DFT results

Within revPBE+D3, Zr$_{5}$Sn$_{3}$ in P6$_{3}$/mcm is found to have a ΔH$_{f}$ of -0.6 eV atom⁻¹. In experiments on it, the formation enthalpy is -569.6 kJ/mol, or -0.7379 eV/atom (direct synthesis calorimetry).

Ni2VGa in Fm-3m was studied in RPBE, where its ΔH$_{f}$ equals -0.3 eV atom⁻¹.

Within HSE06+D3, calcium subnitride in R$\bar{3}$m is found to have a ΔH$_{f}$ of -0.8 eV atom⁻¹.

Within r2SCAN meta-GGA, tin hexaselenohypodiphosphate in P2$_{1}$/c is found to have a ΔH$_{f}$ of -0.3 eV atom⁻¹.

Within vdW-DF2, NaLuS2 in R-3m is found to have a ΔH$_{f}$ of -2.0 eV atom⁻¹.

titanium aluminium carbide 312 in P6$_{3}$/mmc was studied in HSEsol, where its ΔH$_{f}$ equals -0.9 eV atom⁻¹.

Within PBE+D3, RhSi in P21/c is found to have a ΔH$_{f}$ of -0.9 eV atom⁻¹. Experimentally, RhSi (P213) has a formation enthalpy of -122.17 kJ/mol.

Within revPBE, yttrium chromate(V) in I4$_{1}$/amd is found to have a ΔH$_{f}$ of -2.5 eV atom⁻¹.

CoP2 in P21/c was studied in GGA-PBE, where its ΔH$_{f}$ equals -0.6 eV atom⁻¹.

beta-NaFeO2-type lithium indium disulfide was studied in SCAN, where its ΔH$_{f}$ equals -1.1 eV atom⁻¹.

Within DFT-LDA, K2Mo2O7 in P-1 is found to have a ΔH$_{f}$ of -2.3 eV atom⁻¹.

Within r2SCAN-L, iridium(IV) selenide in Pnma is found to have a ΔH$_{f}$ of -0.4 eV atom⁻¹.

B2 ScRu in Pm-3m was studied in AM05, where its ΔH$_{f}$ equals -0.5 eV atom⁻¹. As measured, it has a formation enthalpy of -89 kJ/mol (powder, direct synthesis calorimetry).

rhombohedral tetraboron carbide in R$\bar{3}$m was studied in r2SCAN meta-GGA, where its ΔH$_{f}$ equals 0.0 eV atom⁻¹. In the lab, it shows a formation enthalpy of -17.1 kcal/mol (298 K).

La$_{5}$Si$_{3}$ in I4/mcm was studied in PBE+D3, where its ΔH$_{f}$ equals -0.6 eV atom⁻¹.

Within BEEF-vdW, with its ensemble's spread, spinel sodium wolframate is found to have a ΔH$_{f}$ of -2.2 eV atom⁻¹. Experiment gives it a formation enthalpy of -1545 kJ/mol (reaction calorimetry).